Simulation summary

r²SCAN gives CoZrGe (Pnma) an atomic volume of 16 Å^3/atom.
r2SCAN+rVV10 predicts that SnNaSbTe3 (Imm2) has an atomic volume of 31 Å^3/atom.
r2SCAN+rVV10 predicts that Sc3Se4 (C2/m) has an atomic volume of 23 Å^3/atom.
r²SCAN gives OsLa4Si5O18 (P1) (no spin) an atomic volume of 15 Å^3/atom.
r²SCAN gives Al8FeBe7Si8N24 (P1) an atomic volume of 9 Å^3/atom.
r²SCAN predicts that NbNi4As2 (P42/mnm) has an atomic volume of 13 Å^3/atom.
r²SCAN predicts that zirconium disilicide (P6_422) has an atomic volume of 17 Å^3/atom. In the lab, ZrSi2 (Cmcm) shows a volume of 16.79 Å³/atom (diffraction).
r2SCAN+U+rVV10 predicts that Ni3Na2O5 (C2/m) has an atomic volume of 10 Å^3/atom.